Calculated properties

M06-SX run on SiP (R3m) finished: calculated min. direct gap = 2.821 eV; vs experimental value: SiP (Cmc21): band gap 1.71 eV